{"formula": "FeN4", "sg": "P-1", "case": "(110) surface, 3.6 Å film", "xc": "HSEsol", "computed electronic band gap [eV]": 0.99}
{"formula": "AlIn₃N₄", "sg": "R3̄m, #166", "case": "(112̄0) face, slab thickness = 8.0 Å", "xc": "r2SCAN meta-GGA", "computed electronic band gap [eV]": 0.00}
{"formula": "AlScAs₂S₈", "sg": "P4̄, #81", "xc": "GW (G0W0 from PBEsol)", "computed electronic band gap [eV]": 2.92}
{"formula": "Cu₂ThBa₂Se₅", "sg": "C2/m, #12", "case": "(0 1 0) face, slab thickness = 8.4 Å", "xc": "DFT (PBEsol)", "computed electronic band gap [eV]": 0.95}
{"formula": "NaAlAsO4F", "sg": "C2/c", "case": "(010) surface, 8.5 Å film", "xc": "DFT (PBEsol)", "computed electronic band gap [eV]": 0.18}
{"formula": "lead hexafluorozirconate", "case": "(110)-oriented film, ≈9-Å-thick layer", "xc": "HSE06 hybrid DFT", "computed electronic band gap [eV]": 6.84}
{"formula": "Mn₂SrF₆", "sg": "P3̄1m, #162", "case": "(101̄1) face, slab thickness = 10.5 Å", "xc": "optB88-vdW", "computed electronic band gap [eV]": 2.16}
{"formula": "TiScLa₂O₆", "sg": "P2₁/c, #14", "case": "(0 1 0) face, slab thickness = 8.5 Å", "xc": "PBEsol+DMFT", "computed electronic band gap [eV]": 0.92}
{"formula": "AuLaAsH", "sg": "P3m1, #156", "case": "(112̄0) face, slab thickness = 6.5 Å", "xc": "sX-LDA", "computed electronic band gap [eV]": 0.58}
{"formula": "PdLaSi", "sg": "P6₃/mmc, #194", "case": "(112̄0) face, slab thickness = 4.2 Å", "xc": "HSE12s", "computed electronic band gap [eV]": 0.00}
{"formula": "Cd₄MgS₅", "sg": "R3m, #160", "case": "(112̄0) face, slab thickness = 6.2 Å", "xc": "DFT (PBEsol)", "computed electronic band gap [eV]": 1.95}
{"formula": "RbSb2", "sg": "C2/m", "case": "(110) surface, 8.0 Å film", "xc": "HISS", "computed electronic band gap [eV]": 1.07}
{"formula": "CrTi₂Zr₂N₅", "sg": "I4/mmm, #139", "xc": "rMS-RPBEl", "computed electronic band gap [eV]": 0.00}
{"formula": "Sn₂Pb₃S₄Se", "sg": "I4mm, #107", "case": "(1 1 0) face, slab thickness = 11.7 Å", "xc": "DFT (PBEsol)", "computed electronic band gap [eV]": 0.64}
{"formula": "KLi2AcBi2", "sg": "P-3m1", "xc": "HSE06 hybrid DFT", "computed electronic band gap [eV]": 1.05}
{"formula": "HfLa₄As₅", "sg": "I4, #79", "case": "(1 0 0) face, slab thickness = 4.7 Å", "xc": "r2SCAN meta-GGA", "computed electronic band gap [eV]": 0.00}
{"formula": "Ag₂NiPd₃V₆", "sg": "C2/m, #12", "xc": "optPBE-vdW", "computed electronic band gap [eV]": 0.00}
{"formula": "GaSnTe", "sg": "R-3m", "case": "sheet, 1 layer", "xc": "r2SCAN+rVV10", "computed electronic band gap [eV]": 0.00}
{"formula": "Ni₂Mo", "case": "(001)-oriented film, ≈11 Å thick, Ni → Co substitution at the outermost Ni sites", "xc": "DFT (PBEsol)", "computed electronic band gap [eV]": 0.00}
{"formula": "delafossite copper gallium oxide", "case": "(101̄0) face, slab thickness = 5.1 Å", "xc": "HSE06 hybrid DFT", "remark": "doubtful: the gap is so narrow that the bands may be crossed or inverted", "computed electronic band gap [eV]": 0.12, "observed": "bulk CuGaO2 (R-3m): band gap = 2.55 eV (powder, optical absorption)"}
{"formula": "Zn₃Cd₂Se₂Te₃", "sg": "Cm, #8", "case": "(0 1 0) face, slab thickness = 4.3 Å", "xc": "N12-SX", "computed electronic band gap [eV]": 3.02}
{"formula": "Nb5Ni", "case": "(010) film, about 13 Å thick ({110} on the underlying cubic axes), with Ta for the outermost Nb", "xc": "HSE06 hybrid DFT", "computed electronic band gap [eV]": 0.00}
{"formula": "In₅Co", "sg": "I4/mcm, #140", "case": "(1 0 0) face, slab thickness = 3.5 Å", "xc": "WC", "computed electronic band gap [eV]": 0.00}
{"formula": "HfGaAlMgO₆", "sg": "R3, #146", "xc": "HSE06 hybrid DFT", "computed electronic band gap [eV]": 6.48}